crystal  space group  system  method  remark  result  experiment
InGa<sub>2</sub>Al<sub>2</sub>Sb<sub>4</sub>As  Cm  -  LDA  doubtful  m<sub>e</sub>* 0.03 m0  -
CuAu-ordered Ga<sub>2</sub>AsP  P-4m2  -  GFN1-xTB (tight binding)  -  bulk modulus 63 GPa  -
HfZrSi<sub>2</sub>O<sub>8</sub>  I-4  Cl replacing O (ClO) (site 1 of 2), sublattice concentration 1/16  PBEsol  doubtful  substitutional energy 6.23 eV  -
Ag<sub>3</sub>Au<sub>2</sub>InSn<sub>2</sub>  Pm  -  PBEsol  -  density of states within about 0.4 eV of the Fermi energy 0.328 states/eV per atom  -
zinc-blende GaAs  F-43m  (110) surface, 10.2 Å film  rSCAN  -  E<sub>vac</sub> − E<sub>VBM</sub> 5.26 eV  ionisation energy = 5.5 eV (zinc blende, single crystal, (110) face, cleaved in UHV)
NiAs-type CrSb  P63/mmc  (10-10) surface, 7.0 Å film  r²SCAN  doubtful: it includes the strain energy of another functional's geometry  E<sub>surf</sub> 0.95 J m-2  -
beta-silicon nitride  -  (0001) surface, 5.9 Å thick film  LDA  -  theoretical smallest direct gap 2.495 eV  bulk Si3N4 (c (cubic), Fd-3m): band gap = 4.8 eV
WP2  Cmc21  (010) surface, 11.1 Å film  PBEsol  -  mean nearest-neighbor separation 2.277 Å; extent of the slab's atomic coordinates along the surface normal 10.16 Å; minimum interatomic distance 2.149 Å  -
SiGe  Pmma  (001) surface, 16.8 Å film, hydrogen-capped  HSE06@PBE  -  E<sub>vac</sub> − E<sub>VBM</sub> 4.95 eV  -
cobalt aluminide  P-6m2  (11-20) surface, 5.4 Å thick film  PBEsol  -  density of states within about 0.2 eV of the Fermi energy 0.931 states/eV per atom; max. atomic spin moment m<sub>s</sub> 0.981 μB  -
NaLiSn<sub>4</sub>As<sub>4</sub>  P-1  Ga replacing Sn (GaSn) (site 1 of 2), sublattice concentration 1/12  PET-OMat-S (machine-learned potential)  -  substitutional energy 0.14 eV  -
Zn<sub>4</sub>Se<sub>2</sub>TeS  I-42m  -  r²SCAN+rVV10  -  cell volume per atom 22.9 A^3/atom  -
B<sub>3</sub>P<sub>2</sub>As  Imm2  -  r²SCAN  -  theoretical largest energy gap near the Fermi level 1.333 eV; theoretical ε(lowest unoccupied) − ε(highest occupied) 1.333 eV  -
tin dioxide  I4/m  -  SevenNet-l3i5 (machine-learned potential)  -  cell volume per atom 15.7 A^3/atom  SnO2 (P42/mnm): volume = 11.92 Å³/atom (diffraction)
Mg2CdO3  P21/m  -  PBEsol  -  formation energy from the elements -2.15 eV atom⁻¹  -
barium disilicide  Pnma  Ga replacing Si (GaSi) (site 3 of 3), sublattice concentration 1/16  PET-OMat-S+D3(BJ) (machine-learned potential)  -  substitutional energy 0.32 eV  -
Co2GeSi  P21  (001) surface, 4.5 Å film  PBE  doubtful: it includes the strain energy of another functional's geometry  E<sub>surf</sub> 1.73 J m-2  -
PbAl<sub>2</sub>  P-3m1  -  LDA  -  density of states within about 0.4 eV of the Fermi energy 0.437 states/eV per atom  -
GeSiO4  P21/c  (010) surface, 8.7 Å film  PBE  -  E<sub>surf</sub> 0.82 J m-2  -
rutile-type PdF2  P42/mnm  (001) surface, 3.5 Å film  PBEsol  doubtful  density of states within about 0.2 eV of the Fermi energy 0.436 states/eV per atom  -
corundum-type indium(III) oxide  -  (0001) surface, 4.9 Å thick film  revPBE  -  E<sub>surf</sub> 1.01 J m-2  -
NbWS<sub>4</sub>  Cm  -  rev-vdW-DF2  -  cell volume per atom 18.5 A^3/atom  -
cubic gallium phosphide  -  (110) surface, 15.4 Å thick film  HSE06  -  theoretical smallest direct gap 2.408 eV  bulk GaP (F-43m): smallest direct gap = 2.78 eV (E0 end point of the alloy series)
SrCa<sub>2</sub>F<sub>6</sub>  P-3m1  (10-10) surface, 10.2 Å thick film  PW91  -  E<sub>vac</sub> − E<sub>VBM</sub> 6.90 eV  -